{"formula": "AgAuSnO2", "sg": "C2/c", "xc": "r2SCAN meta-GGA", "density ρ [g/cm3]": 8.945, "mean nearest-neighbor separation [angstrom]": 2.095, "lattice constant a [angstrom]": 8.248, "b-axis length [angstrom]": 9.143, "unit-cell edge length c [angstrom]": 5.868, "conventional-cell β [degrees]": 130.1}
{"formula": "PbMg2H6", "sg": "P4/mmm", "xc": "HSE06 hybrid DFT", "density ρ [g/cm3]": 3.790, "mean nearest-neighbor separation [angstrom]": 1.994, "lattice constant a [angstrom]": 3.807, "unit-cell edge length c [angstrom]": 7.915, "average nearest-neighbor distance at the 12-coordinate Pb site [angstrom]": 2.601}
{"formula": "K2LuTlI6", "sg": "R3", "xc": "r2SCAN meta-GGA", "density ρ [g/cm3]": 4.336, "mean nearest-neighbor separation [angstrom]": 3.139, "lattice constant a [angstrom]": 8.578, "unit-cell edge length c [angstrom]": 21.98, "average nearest-neighbor distance at the 6-coordinate Lu site [angstrom]": 2.993}
{"formula": "Nb6W", "sg": "C2/m", "xc": "r2SCAN meta-GGA", "density ρ [g/cm3]": 9.960, "mean nearest-neighbor separation [angstrom]": 2.807, "lattice constant a [angstrom]": 10.40, "b-axis length [angstrom]": 3.269, "unit-cell edge length c [angstrom]": 7.348, "conventional-cell β [degrees]": 98.18}
{"formula": "BaCdPH", "sg": "P63mc", "xc": "r2SCAN meta-GGA", "density ρ [g/cm3]": 5.030, "mean nearest-neighbor separation [angstrom]": 2.290, "lattice constant a [angstrom]": 4.456, "unit-cell edge length c [angstrom]": 10.82, "average distance from the Cd site to its first coordination shell [angstrom]": 1.900}
{"formula": "Hg4SeTe3", "sg": "R-3m", "xc": "DFT (PBEsol)", "density ρ [g/cm3]": 10.11, "mean nearest-neighbor separation [angstrom]": 2.940, "lattice constant a [angstrom]": 4.187, "unit-cell edge length c [angstrom]": 41.03, "average nearest-neighbor distance at the 6-coordinate Hg site [angstrom]": 2.962}
{"formula": "zircon-type LuVO4", "sg": "I41/amd", "xc": "r2SCAN meta-GGA", "density ρ [g/cm3]": 6.248, "mean nearest-neighbor separation [angstrom]": 1.800, "lattice constant a [angstrom]": 7.033, "unit-cell edge length c [angstrom]": 6.230, "average nearest-neighbor distance at the 8-coordinate Lu site [angstrom]": 2.331, "experiment": "density 6.23 g/cm³ (zircon type), a = 7.023, c = 6.231 Å (powder XRD at ambient conditions)"}
{"formula": "CsRbGa2S4", "sg": "C2", "xc": "r2SCAN meta-GGA", "density ρ [g/cm3]": 3.322, "mean nearest-neighbor separation [angstrom]": 2.618, "lattice constant a [angstrom]": 7.474, "b-axis length [angstrom]": 12.01, "unit-cell edge length c [angstrom]": 5.902, "conventional-cell β [degrees]": 113.5}
{"formula": "cubic perovskite RbMgCl3", "case": "biaxially strained by +1% in the (110) plane", "xc": "r2SCAN meta-GGA", "density ρ [g/cm3]": 2.823, "mean nearest-neighbor separation [angstrom]": 2.713, "min. Rb–1NN distance [angstrom]": 3.517, "maximum distance from Rb to its first-shell neighbors [angstrom]": 3.575, "perpendicular strain ε_⊥ along the (110) normal [%]": -0.629, "experiment": "unstrained RbMgCl3 (6H, P63/mmc): density 2.77 g/cm³ (single crystal)"}
{"formula": "Hf4CN3", "sg": "Cmmm", "xc": "r2SCAN meta-GGA", "density ρ [g/cm3]": 13.48, "mean nearest-neighbor separation [angstrom]": 2.265, "lattice constant a [angstrom]": 6.448, "b-axis length [angstrom]": 9.109, "unit-cell edge length c [angstrom]": 3.221, "average nearest-neighbor distance at the 6-coordinate Hf site [angstrom]": 2.278}
{"formula": "TaNi2Al3", "sg": "P4/mmm", "xc": "r2SCAN meta-GGA", "density ρ [g/cm3]": 7.901, "mean nearest-neighbor separation [angstrom]": 2.534, "lattice constant a [angstrom]": 2.850, "unit-cell edge length c [angstrom]": 9.812, "average nearest-neighbor distance at the 12-coordinate Ta site [angstrom]": 2.857}
{"formula": "K2LuInO4", "sg": "P2/m", "xc": "r2SCAN meta-GGA", "density ρ [g/cm3]": 6.030, "mean nearest-neighbor separation [angstrom]": 2.360, "lattice constant a [angstrom]": 5.774, "b-axis length [angstrom]": 3.343, "unit-cell edge length c [angstrom]": 6.466, "conventional-cell β [degrees]": 107.6}
{"formula": "TiNiCuAl", "sg": "F-43m", "case": "biaxially strained by +0.5% in the (001) plane", "xc": "r2SCAN meta-GGA", "density ρ [g/cm3]": 6.323, "mean nearest-neighbor separation [angstrom]": 2.562, "min. Cu–1NN distance [angstrom]": 2.562, "maximum distance from Cu to its first-shell neighbors [angstrom]": 2.562, "perpendicular strain ε_⊥ along the (001) normal [%]": -0.634}
{"formula": "Hf2Ti3Ir", "sg": "R-3m", "xc": "r2SCAN meta-GGA", "density ρ [g/cm3]": 10.67, "mean nearest-neighbor separation [angstrom]": 2.733, "lattice constant a [angstrom]": 5.518, "unit-cell edge length c [angstrom]": 12.27, "average nearest-neighbor distance at the 16-coordinate Hf site [angstrom]": 3.172}
{"formula": "Hf2NbTe6", "sg": "P-31m", "xc": "r²SCAN+D3(BJ)", "density ρ [g/cm3]": 7.696, "mean nearest-neighbor separation [angstrom]": 2.835, "lattice constant a [angstrom]": 6.689, "unit-cell edge length c [angstrom]": 6.769, "average distance from Hf to its 6 nearest neighbors [angstrom]": 2.862, "average distance from Nb to its 6 nearest neighbors [angstrom]": 2.828}
{"formula": "ZnGa2", "sg": "Fm-3m", "xc": "r2SCAN meta-GGA", "density ρ [g/cm3]": 6.322, "mean nearest-neighbor separation [angstrom]": 2.595, "lattice constant a [angstrom]": 5.993, "average nearest-neighbor distance at the 4-coordinate Ga site [angstrom]": 2.595}
{"formula": "Hf2TiAg", "sg": "P4/mmm", "xc": "r2SCAN meta-GGA", "density ρ [g/cm3]": 10.90, "mean nearest-neighbor separation [angstrom]": 2.981, "lattice constant a [angstrom]": 3.096, "unit-cell edge length c [angstrom]": 8.149, "average nearest-neighbor distance at the 8-coordinate Ti site [angstrom]": 2.972}
{"formula": "Ti2MoNi", "sg": "P4/mmm", "xc": "r2SCAN meta-GGA", "density ρ [g/cm3]": 7.134, "mean nearest-neighbor separation [angstrom]": 2.662, "lattice constant a [angstrom]": 3.112, "unit-cell edge length c [angstrom]": 6.019, "average nearest-neighbor distance at the 14-coordinate Ni site [angstrom]": 2.838}
{"formula": "NO2", "sg": "Im-3", "xc": "HSE06+D3", "density ρ [g/cm3]": 1.907, "mean nearest-neighbor separation [angstrom]": 1.188, "min. O–1NN distance [angstrom]": 1.188, "maximum distance from O to its first-shell neighbors [angstrom]": 1.188, "experiment": "density 1.979 g/cm³ (solid, 78 K)"}
{"formula": "TaNb3V", "sg": "Cm", "xc": "r2SCAN meta-GGA", "density ρ [g/cm3]": 9.897, "mean nearest-neighbor separation [angstrom]": 2.767, "lattice constant a [angstrom]": 10.22, "b-axis length [angstrom]": 3.252, "unit-cell edge length c [angstrom]": 7.228, "conventional-cell β [degrees]": 134.5}
{"formula": "HfMo2Si2C5", "sg": "P3m1", "xc": "r2SCAN meta-GGA", "density ρ [g/cm3]": 6.550, "mean nearest-neighbor separation [angstrom]": 1.960, "lattice constant a [angstrom]": 3.210, "unit-cell edge length c [angstrom]": 13.82, "average nearest-neighbor distance at the 4-coordinate Hf site [angstrom]": 2.122}
{"formula": "Y4S4TeSe", "sg": "C2/m", "xc": "HSE06 hybrid DFT", "density ρ [g/cm3]": 3.966, "mean nearest-neighbor separation [angstrom]": 2.754, "lattice constant a [angstrom]": 6.751, "b-axis length [angstrom]": 13.12, "unit-cell edge length c [angstrom]": 6.752, "conventional-cell β [degrees]": 104.8}
{"formula": "HfSe2Br2", "sg": "P-1", "xc": "r²SCAN+D3(BJ)", "density ρ [g/cm3]": 5.965, "mean nearest-neighbor separation [angstrom]": 2.550, "lattice constant a [angstrom]": 6.749, "b-axis length [angstrom]": 7.042, "unit-cell edge length c [angstrom]": 7.329, "average distance from Br to its 2 nearest neighbors [angstrom]": 2.755}
{"formula": "Y2Co2Cu", "sg": "Immm", "xc": "DFT (PBEsol)", "density ρ [g/cm3]": 7.031, "mean nearest-neighbor separation [angstrom]": 2.522, "lattice constant a [angstrom]": 4.065, "b-axis length [angstrom]": 5.225, "unit-cell edge length c [angstrom]": 7.988, "average nearest-neighbor distance at the 10-coordinate Co site [angstrom]": 2.720}